| Crystal | Symmetry | Case | Method | Remark | Result | measured |
|---|---|---|---|---|---|---|
| ZnAu2PbSn2 intermetallic | #160 | fixed MgAu2PbSn2 cell | r2SCAN | - | electronic density of states near the Fermi level (within about 0.2 eV) 0.384 states/eV per atom | - |
| MgBe2N2 | P-3m1 | - | PBEsol | - | calculated VBM–CBM gap 4.01 eV | - |
| indium lithium selenide (InLiSe) | #12 | - | MACE-MPA-0 (machine-learned potential) | - | heat of formation -0.51 eV atom⁻¹ | - |
| lithium manganese cobalt oxide (Li4MnCo3O8) | #166 | - | PET-OMat-S (machine-learned potential) | - | volume per atom 8.4 Å³ per atom | - |
| niobium platinum telluride (NbPtTe4) | #10 | fixed VPtTe4 cell | PBE+D3(BJ) | - | electronic density of states near the Fermi level (within about 0.2 eV) 0.644 states/eV per atom | - |
| Ag4CuNiSn2 intermetallic | #6 | - | MACE-MPA-0 (machine-learned potential) | - | heat of formation 0.04 eV atom⁻¹ | - |
| HfZrW2Mo2 | Imm2 | - | WC | - | electronic density of states near the Fermi level (within about 0.2 eV) 0.490 states/eV per atom | - |
| calcium palladium arsenide (CaPd2As2) | #139 | biaxial ε∥ = -4.5%, (001) plane | r2SCAN | - | ε⊥ (normal to the (001) plane) 5.420 % | - |
| NiPd intermetallic | #164 | -1.5% uniaxial deformation along [1-100] | PET-OMat-S (machine-learned potential) | - | volume per atom 13.2 Å³ per atom | - |
| strontium magnesium nitride (SrMg2N2) | #164 | - | PBE | - | C33 178.7 GPa; C44 78.18 GPa | - |
| potassium chromate | #63 | - | PBEsol | - | lowest Γ-point phonon frequency excluding acoustic modes (imaginary reported as negative) -40.76 cm^-1 | - |
| Ti2VC3 | Immm | -0.5% biaxial strain in the (100) plane | PBEsol | - | a-axis length 2.998 Å; unit-cell edge length b 4.211 Å; c 8.942 Å; density ρ 5.376 g/cc; mean nearest-neighbour distance 2.097 Å; shortest bond length from Ti to its first coordination sphere 2.106 Å | - |
| TiPtZn2 intermetallic | #225 | - | r2SCAN | - | heat of formation -0.52 eV atom⁻¹ | - |
| barium lead zirconium oxide (Ba2PbZr3O9) | #123 | - | MACE-MPA-0 (machine-learned potential) | - | Hill shear modulus 79.49 GPa; Hill-averaged Young's modulus 203.5 GPa; C11 287.3 GPa; C12 90.31 GPa; C13 86.40 GPa; C33 286.6 GPa | - |
| Zn3SSeTe | P3m1 | +1.5% biaxial strain in the (11-20) plane | PBE | doubtful: the gap is so narrow that the bands may be crossed or inverted | calculated lowest direct bandgap 0.139 eV | - |
| InGaAl2N4 | P-42m | - | PBE | - | calculated lowest direct bandgap 1.774 eV | - |
| Ba2ZrRuO6 | C2/m | - | MACE-MPA-0 (machine-learned potential) | - | heat of formation -2.47 eV atom⁻¹ | - |
| Zr2HfO6 | P-3m1 | - | LAK | - | calculated VBM–CBM gap 4.08 eV | - |
| ThPt3 intermetallic | #221 | - | PBEsol | - | heat of formation -1.06 eV atom⁻¹ | - |
| PtCu4Al2 intermetallic | #160 | +1.6% uniaxial deformation along [0001] | PBEsol | - | volume per atom 13.3 Å³ per atom | - |
| barium chromium antimonide (BaCrSb2) | #139 | - | PBEsol | - | heat of formation -0.39 eV atom⁻¹ | - |
| LiNiOS | #160 | - | PBEsol | - | a-axis length 3.041 Å; c 16.48 Å; density ρ 4.291 g/cc; mean nearest-neighbour distance 2.054 Å; shortest bond length from Ni to its first coordination sphere 2.075 Å; longest Ni bond length in the first coordination shell 2.183 Å | - |
| ordered Ge0.5Si0.5O2 | #65 | fixed HfSiO4 cell | HSE06@PBE | - | calculated lowest direct bandgap 3.058 eV | - |
| WSeTe | #186 | biaxial ε∥ = -0.75%, (0001) plane | SevenNet-0+D3(BJ) (machine-learned potential) | - | total energy per atom referenced to zero strain 1.348 meV per atom; mean in-plane stress (negative in compression) -1.295 GPa | - |
| GaInN2 | R-3m | - | GW (G0W0 from PBE) | - | calculated VBM–CBM gap 1.14 eV | In0.5Ga0.5N (alloy, wurtzite, P63mc): band gap = 1.75 eV (film, 295 K, optical absorption) |
| fluorite-type nickel disilicide | - | - | PBE | - | DOS at EF 0.296 states/eV per atom; avg. Fermi velocity vF 7.028 10⁵ m/s; Hill shear modulus 47.71 GPa; Hill-averaged Young's modulus 128.7 GPa; C11 179.9 GPa; C12 121.9 GPa | - |
| ordered Ga0.5Al0.5N | #160 | at 0.5 GPa | PBE | - | a-axis length 3.163 Å; c 15.50 Å; density ρ 4.625 g/cc; mean nearest-neighbour distance 1.918 Å; ⟨d⟩ from the N site to its 4 NNs 1.938 Å | - |
| W2MoS3Se3 | - | two-dimensional crystal, uniaxial strain of +1.2% in the sheet plane, transverse to the shortest primitive vector | HSE06@PBE | doubtful | E_vac − E_CBM 3.22 eV | - |
| defect chalcopyrite ZnGa2S4 | I-4 | +1% biaxial strain in the (001) plane | PET-OMAD-S+D3(BJ) (machine-learned potential) | - | total energy per atom referenced to zero strain 0.857 meV per atom; mean in-plane stress (negative in compression) 0.680 GPa | - |
| VNbO4 | Cmmm | +1% biaxial strain in the (010) plane | PBEsol | - | electronic density of states near the Fermi level (within about 0.2 eV) 0.583 states/eV per atom; degree of spin polarisation around EF 83.74 %; highest spin magnetic moment among all atomic sites 1.229 μB; total energy per atom referenced to zero strain 3.613 meV per atom; mean in-plane stress (negative in compression) 5.302 GPa | - |
| calcium ruthenium manganese oxide (Ca2RuMnO6) | #14 | - | PBE+U | - | heat of formation -2.43 eV atom⁻¹ | - |
| yttrium indium gallium oxide (YIn2GaO6) | #146 | - | SevenNet-0 (machine-learned potential) | without LO-TO splitting | highest phonon wavenumber at q = 0 (without LO–TO splitting) 580 cm^-1 | - |